When Ge3SSe3Sn [Pm, no. 6] is calculated with GW (G₀W₀@PBE), the calculated direct band gap is 1.211 eV. We ran DFT-PBEsol on Co2NbRu [P4/mmm, no. 123] and found that its cell volume per atom is 12.5 Å³ per atom. When As3In6N2Sb [P3m1, no. 156] ([11-20] axis strained by -3%, remaining dimensions unchanged) is calculated with DFT (LDA), the strain-induced change in total energy is 6.632 meV atom⁻¹ and the applied uniaxial stress (σ > 0 for tension) is -2.789 GPa. We ran DFT-PBEsol on AlN2Sc [Pna2_1, no. 33] ((100) plane strained biaxially by -2.25%, remaining dimensions unchanged) (remark: doubtful) and found that its CBM effective mass is 1.04 m_e. When CsTlCl3 [Fm-3m] (+1% uniaxial strain along [111]) is calculated with DFT-PBE, the directional harmonic mean hole mass ⟨1/mh*⟩⁻¹ is 0.650 m_e, the strain-induced change in total energy is 0.067 meV atom⁻¹ and the applied uniaxial stress (σ > 0 for tension) is 0.056 GPa. When rock-salt CoH is calculated with DFT-r2SCAN, the cell volume per atom is 6.3 Å³ per atom. When Sr2HfZrO6 [P4/mmm] is calculated with PBE0@PBE, the calculated energy gap is 6.08 eV. When Al3GaN4 [P3m1, no. 156] is calculated with DFT-PBEsol, the lattice constant a is 3.130 Å, the cell length c is 10.08 Å, the ρ is 4.013 g cm⁻³ and the average distance from each atom to its closest neighbor is 1.902 Å. When Co2Cu2Ni [R3m, no. 160] is calculated with DFT-PBEsol, the magnetization M is 0.71 Bohr magnetons per atom. When CuAlTe2 [I-42d] (-1.2% uniaxial strain along [110]) is calculated with DFT-PBEsol (remark: without LO-TO splitting), the highest Γ-point phonon frequency is 326 cm-1. When SSe3W2 [P-6m2, no. 187] is calculated with DFT (LDA), the calculated energy gap is 0.49 eV. We ran DFT-PBEsol on Ge3N8Si3 [Pm, no. 6] ([100] axis strained by +1.5%, remaining dimensions unchanged) and found that its applied uniaxial stress (σ > 0 for tension) is 5.089 GPa. Experimentally, O4SZn (Pnma) has a volume of 11.55 Å³/atom (diffraction). When O4SZn [F-43m, no. 216] is calculated with DFT-PBE, the cell volume per atom is 20.4 Å³ per atom. When InGaAsBi [Pmm2] (-1.2% biaxial strain in the (100) plane) is calculated with DFT-PBE (remark: doubtful), the DOS near EF (about ±0.2 eV) is 0.081 states/eV per atom. In the lab, Mo2Zr (Fd-3m) shows a volume of 18.36 Å³/atom (diffraction). We ran DFT-PBEsol on cubic Laves phase Mo2Zr and found that its cell volume per atom is 17.8 Å³ per atom. When tetragonal BiOBr [P4/nmm] is calculated with RPBE+D3, the c33 is 30.24 GPa, the c44 is 15.62 GPa and the Hill-averaged Poisson ratio is 0.255. When O4SiZn2-II (ε_biax = +0.75% in the (001) plane) is calculated with mBJ, the CBM effective mass is 0.43 m_e. When BaCa4V5O15 [P1] is calculated with PBE+U, the lattice constant a is 3.912 Å, the unit cell dimension b is 3.955 Å and the cell length c is 19.29 Å. When a sheet of Sb2SSeI2 (+3% biaxial strain in its plane) is calculated with r²SCAN+D3(BJ), the electron affinity (EA) is 4.48 eV. When YScAlN3 [P3m1] is calculated with DFT (LDA) (remark: doubtful: the gap is so narrow that the bands may be inverted), the directional harmonic mean hole mass ⟨1/mh*⟩⁻¹ is 0.424 m_e. We ran DFT-PBEsol on CdSeTeZn [P3m1, no. 156] (ε_biax = +1% in the (0001) plane) and found that its cell volume per atom is 28.4 Å³ per atom. Experimentally, unstrained AlCaF6Li (P-31c) has a volume of 11.57 Å³/atom (diffraction). We ran PET-OMat-S (machine-learned potential) on colquiriite AlCaF6Li (ε_biax = -1.5% in the (0001) plane) and found that its cell volume per atom is 11.9 Å³ per atom. Measurements on AuGa2 (Fm-3m) find a = 6.08 Å (fluorite, 298 K). We ran DFT-PBEsol on AuGa2 [Fm-3m, no. 225] and found that its ρ is 9.929 g cm⁻³, its average distance from each atom to its closest neighbor is 2.634 Å, its lattice constant a is 6.083 Å and its average distance from the Ga site to its 4 nearest neighbors is 2.634 Å. We ran revTPSS on Al2Au2HfZr [P-62m, no. 189] and found that its calculated energy gap is 0.00 eV. We ran DFT (LDA) on cubic NTa (remark: without LO-TO splitting) and found that its highest Γ-point phonon frequency is 420 cm-1. When La2ZnSnO6 [Fm-3m] is calculated with MACE-MPA-0+D3(BJ) (machine-learned potential), the E_f is -2.59 eV per atom. When N2NbTa [P-62m, no. 189] is calculated with DFT (LDA) (remark: doubtful: it includes the strain energy of another functional's geometry), the E_f is -1.56 eV per atom. When 3R-S2Ta (initial space group R3m, form 1) is calculated with LDA (VWN), the DOS near EF (about ±0.2 eV) is 0.745 states/eV per atom and the average Fermi velocity is 2.777 10⁵ m/s. When H2LiNa [P4/mmm, no. 123] (ε_biax = -2% in the (001) plane) is calculated with PBE+D3(BJ), the directional harmonic mean hole mass ⟨1/mh*⟩⁻¹ is 0.637 m_e, the strain-induced change in total energy is 2.261 meV atom⁻¹ and the average in-plane stress (tensile positive) is -1.723 GPa. When In2GaAlS6 [P-6m2] (at 2 GPa) is calculated with HSE06@PBE, the calculated energy gap is 1.18 eV. In experiments on CoFe2O4 (Fd-3m) at ambient pressure, the density is 5.3 g/cm³ (literature input to plate model). In experiments on CoFe2O4 (spinel, Fd-3m) at ambient pressure, a = 8.38 Å (293 K). When CoFe2O4 [Fd-3m] (at 10 GPa) is calculated with DFT-PBEsol, the lattice constant a is 7.945 Å, the ρ is 6.215 g cm⁻³, the average distance from each atom to its closest neighbor is 1.874 Å, the minimum distance from O to its nearest neighbors is 1.860 Å, the d_max from O to its first coordination shell is 1.909 Å and the ΔV/V is -3.738 %. When CuSnO2 [I4mm] is calculated with CHGNet 0.3.0 (machine-learned potential) (remark: doubtful: it relaxed to a cell whose proportions differ from the given one's by over 8%), the c11 is 85.73 GPa, the c12 is 63.67 GPa, the c13 is 10.02 GPa, the c33 is 11.71 GPa and the c44 is -0.38 GPa.